Calculated properties

PBE0@PBE predicts that a free-standing 2D crystal of ordered Sb2Se0.5Te2.5 (biaxially strained in plane by +0.5%) has a calculated minimum direct band gap of 1.776 eV.

HSE06 gives rutile O2Ti in P4_2/mnm (sheared by +3.6% between the [110] and [001] axes) a calculated minimum direct band gap of 3.294 eV. As measured, unstrained O2Ti (rutile, P42/mnm) has a smallest direct gap of 3.2 eV.

HSE06 gives AlAs3Ga2 in P3m1 ([11-20] axis strained uniaxially by +1%) a calculated minimum direct band gap of 1.530 eV.

PBE0@PBE gives Hf2O9Sr3Zr in P4/mmm a calculated minimum direct band gap of 6.441 eV.

MS2 gives ordered AlTa0.5Nb0.5O4 in C2/m a calculated minimum direct band gap of 1.765 eV.

LAK predicts that ordered Ba0.5Sr0.5TiO3 in P4/mmm has a calculated minimum direct band gap of 2.638 eV. As measured, Ba0.5Sr0.5TiO3 (alloy, Pm-3m) has a smallest direct gap of 3.96 eV (film, optical transmittance).

optB88-vdW gives GaLiO8W2 in P2/c (sheared by +4.5% between the [001] and [010] axes) a calculated minimum direct band gap of 3.225 eV.

r2SCAN predicts that ordered ScGa0.5Al0.5O3 in P-6m2 has a calculated minimum direct band gap of 4.013 eV.

HSEsol gives Ba2O6SnTi in Pmm2 a calculated minimum direct band gap of 4.123 eV.

RPBE predicts that B2BaS4 in Cc (under biaxial strain of +2.4% in the (100) plane) has a calculated minimum direct band gap of 2.832 eV.

HSE06@PBE gives BiLi2NbO6 in R3 ([1-100] axis strained uniaxially by -0.8%) a calculated minimum direct band gap of 3.022 eV.

HSE06@PBE predicts that a free-standing 2D crystal of ordered W0.5Mo0.5Te2 has a calculated minimum direct band gap of 1.599 eV.

HSE06@PBE predicts that wurtzite CdS in P6_3mc has a calculated minimum direct band gap of 2.113 eV. Measurements on it find a band gap of 2.42 eV (hexagonal).

PBE gives ordered MgGe0.5Si0.5N2 in Pc ([010] axis strained uniaxially by +1.5%) a calculated minimum direct band gap of 3.435 eV.

HSE06+D3(BJ) gives B1 MgSe a calculated minimum direct band gap of 3.383 eV. In the lab, MgSe (zinc blende, F-43m) shows a band gap of 4.05 eV (300 K).

LAK predicts that ordered Si0.5Ge2.5N4 in Pm (under biaxial strain of -1.5% in the (001) plane) has a calculated minimum direct band gap of 3.503 eV.

HSE06 gives ordered AlP0.5As0.5 in Pmn2_1 a calculated minimum direct band gap of 2.095 eV.

PW91 predicts that MgZnSiO4 in Imma (+0.8% biaxial strain in the (001) plane) has a calculated minimum direct band gap of 3.003 eV.

PBE0@PBE gives ordered W0.25Mo0.75S1.5Se0.5 in Pm ([010] axis strained uniaxially by -0.5%) a calculated minimum direct band gap of 2.569 eV.

HSEsol predicts that Ca2InTaO6 in P4/mmm has a calculated minimum direct band gap of 4.160 eV.

HSE06@PBE gives ordered Ge0.5Si0.5O2 in F-43m (with the lattice vectors of SnSiO4) a calculated minimum direct band gap of 3.640 eV.

PBEsol predicts that ordered Ga0.75Al0.25P in P3m1 ([0001] axis strained by +2%, remaining dimensions unchanged) has a calculated minimum direct band gap of 1.499 eV.

PBEsol+SOC predicts that a free-standing 2D crystal of SSeSn (biaxially strained in plane by +6%) has a calculated minimum direct band gap of 1.183 eV.

PBE predicts that ordered In0.5Al0.5N in P-6m2 has a calculated minimum direct band gap of 1.558 eV. Experimentally, In0.5Al0.5N (alloy, wurtzite, P63mc) has an optical gap of 2.56 eV (film, sputtered on sapphire, degenerate n-type 10^20-10^21 cm-3, Burstein-Moss shifted).